First-principles data

| Compound | Space group | Case | Theory | Result | expt. |
|---|---|---|---|---|---|
| ZnO | P42/mnm | +3% biaxial strain in the (001) plane | r2SCAN | mean atomic volume 12.7 Å^3/atom | unstrained ZnO (P63mc): volume 11.80 Å³/atom (diffraction) |
| tetrataenite (NiFe) | - | started as P4/mmm | EAM (force field) | structural energy difference relative to the P4mm form 0.25 meV atom⁻¹ | - |
| ordered CdSn0.5Ge0.5As2 | No. 42 | - | PBEsol | mean atomic volume 26.6 Å^3/atom | - |
| Cd2HgF6 | Immm | - | LDA | E_f -2.08 eV per atom | - |
| GeSb2Se4 | No. 119 | at 1 GPa | MACE-MPA-0 (machine-learned potential) | mean atomic volume 26.0 Å^3/atom | - |
| manganese metavanadate (MnV2O6) | No. 12 | at 16 GPa | PBE | calculated density 4.649 g cm⁻³; ⟨dNN⟩ 1.756 Å; shortest V–neighbor distance in the first coordination shell 1.708 Å; longest center-to-vertex distance in the V coordination polyhedron 2.084 Å; dilatation ΔV/V -26.51 % | - |
| ordered ScTa0.5Nb0.5O4 | No. 3 | P2 order with 75% unlike pairs | r2SCAN | lattice parameter along the a axis 4.822 Å; unit cell dimension b 5.698 Å; lattice parameter c 5.114 Å; calculated density 5.813 g cm⁻³; ⟨dNN⟩ 1.951 Å | - |
| SrLaFeTiO6 | No. 216 | +1.5% uniaxial strain along [111], other dimensions held | LAK | N(E) within ~0.2 eV of EF 0.472 states/eV per atom; degree of spin polarisation around EF -25.84 %; largest local magnetic moment (spin contribution) 2.356 μ_B | - |